Benchmark for KHgP3O9 (P212121)

### Volume
| source | value | notes |
|---|---|---|
| r2SCAN meta-GGA | 14.04 Å³/atom | calculated |
| r2SCANh | 13.99 Å³/atom | calculated |
| experiment | 13.96 Å³/atom | diffraction |